Calculated properties

DFT-LDA predicts that 3C-GeC has a cell volume per atom of 11.6 Å3/atom.
GGA-PBEsol predicts that NaNCO (#160) ((11-20) biaxial strain, ε = +2%) has a cell volume per atom of 14.6 Å3/atom. As measured, unstrained NaNCO (R3m) has a volume of 13.93 Å³/atom (diffraction).
optB88-vdW gives Mg₄Ag₃AuSb₄ (#215) (remark: doubtful: it includes the strain energy of another functional's geometry) a ΔHf of -0.22 eV per atom.
HSE06@PBE predicts that frankdicksonite (BaF₂) (at 8 gigapascals) has a calculated bandgap of 9.34 eV. As measured, BaF2 (cubic fluorite, Fm-3m) at ambient pressure has a band gap of 11.0 eV.
HSE predicts that hexagonal Li₃P (#194) ((11-20) biaxial strain, ε = +0.5%) has a calculated bandgap of 1.30 eV.
r²SCAN gives rhombohedral LaAlO₃ (at 6 gigapascals) an a of 5.313 Å, a c of 12.98 Å, a crystallographic density Dx of 6.715 g cm⁻³, an avg. NN distance rNN of 2.010 Å, a minimum first-shell distance around Al of 1.882 Å and a d_max from Al to its first coordination shell of 1.882 Å. In the lab, LaAlO3 (pseudocubic perovskite, R-3c) at ambient pressure shows a density of 6.51 g/cm³ (single crystal, 298 K). In the lab, LaAlO3 (rhombohedrally distorted perovskite, R-3c) at ambient pressure shows a = 3.79 Å (pseudo-cubic cell).
PET-OMAD-S (machine-learned potential) predicts that wurtzite BP (P63mc) (at 8 GPa) has a VRH shear modulus G of 139.8 GPa, a Hill-averaged Young's modulus of 337.5 GPa, an elastic constant C11 of 387.4 GPa, an elastic constant C12 of 105.8 GPa, an elastic constant C13 of 70.51 GPa and an elastic constant C33 of 464.7 GPa. When BP (F-43m) at ambient pressure is measured, the shear modulus is 136 GPa and the Young's modulus is 324 GPa.
GFN1-xTB (tight binding) gives CuAu-ordered In₀.₅Ga₀.₅P (#115) ((001) biaxial strain, ε = +2%) a cell volume per atom of 24.5 Å3/atom.
WC predicts that CsAu (#221) ((110) biaxial strain, ε = +1.2%) (remark: doubtful) has an electron band mass of 0.21 m₀.
MACE-MPA-0 (machine-learned potential) predicts that MoCo₂Ag (#123) has a ΔHf of 0.46 eV per atom.
PET-OMAD-S (machine-learned potential) gives ordered Nb₀.₅Ta₀.₅C (#129) a VRH shear modulus G of 147.4 GPa, a Hill-averaged Young's modulus of 378.2 GPa, an elastic constant C11 of 476.8 GPa, an elastic constant C12 of 262.9 GPa, an elastic constant C13 of 132.2 GPa and an elastic constant C33 of 603.7 GPa.
GGA-PBE predicts that YRu₂Si₂ (#139) has a cell volume per atom of 16.8 Å3/atom.